{"compound": "MgAuInS2", "space_group": "P21/m", "method": "r2SCAN+rVV10", "atomic volume [Å³/atom]": 21.0}
{"compound": "V₂NiPtSi₂", "space_group": "Pmn2₁", "system": "(010) facet", "method": "r2SCAN", "γ_surf [J/m2]": 2.26}
{"compound": "Ba₂Pd₆InB", "space_group": "Fm-3m", "method": "r2SCAN", "formation enthalpy [eV per atom]": -0.43}
{"compound": "HgInTe2", "space_group": "R-3m", "method": "r2SCAN+rVV10", "calculated density [g/cm3]": 8.31, "energy relative to the most stable decomposition products [meV/atom]": 36, "cohesion energy [eV per atom]": 2.39, "electronic density of states at the Fermi level N(EF) [per eV per atom]": 0.19}
{"compound": "CuInGe₂P₄", "space_group": "P-3m1", "method": "r2SCAN+rVV10", "net spin moment [μ_B/atom]": 0.00}
{"compound": "CuCd₄O₅", "space_group": "P2₁/c", "method": "r2SCAN+U", "remark": "the magnetic order is undecided", "maximum local magnetic moment [μB]": 0.67, "μ_0M_s [T]": 0.09, "FM stabilisation energy against the most favourable competing order [meV per magnetic atom]": 0.0}
{"compound": "SrCoPd", "space_group": "P2₁/m", "method": "r2SCAN", "atomic volume [Å³/atom]": 21.6}
{"compound": "scheelite holmium orthovanadate", "measured": "HoVO4 (I41/amd): volume = 13.30 Å³/atom (diffraction)", "method": "r2SCAN", "atomic volume [Å³/atom]": 11.6}
{"compound": "Ba₃YN₃", "space_group": "P2₁/c", "method": "r2SCAN", "atomic volume [Å³/atom]": 23.7}
{"compound": "Mg₃Be₄As₄Se", "space_group": "R-3m", "method": "HSE06", "calculated band gap [eV]": 1.44}
{"compound": "CaGa₅Si₃", "space_group": "Cmcm", "method": "r2SCAN", "atomic volume [Å³/atom]": 19.5}
{"compound": "Pr₄Mn₈GeSi₃C₄", "space_group": "Pm", "method": "r2SCAN", "B0 [GPa]": 98}